Within PET-OMat-S+D3(BJ) (machine-learned potential), Sc3GaAl2N6 (Amm2) (-1.2% biaxial strain in the (100) plane) is found to have a volume of 11.6 Å³ per atom.
Within r²SCAN, Zr2CN (P4/mmm) (+1.5% uniaxial strain along [001]) is found to have a volume of 12.7 Å³ per atom.
Within rev-vdW-DF2, Si2SbAsTe5 (P3m1) (P3m1 order with 20% unlike pairs) is found to have a volume of 27.7 Å³ per atom.
Within SevenNet-l3i5 (machine-learned potential), Ba2CoMoO6 (Fm-3m) (-2% biaxial strain in the (001) plane) is found to have a volume of 13.8 Å³ per atom. In the lab, unstrained Ba2CoMoO6 (Fm-3m) shows a volume of 13.22 Å³/atom (diffraction).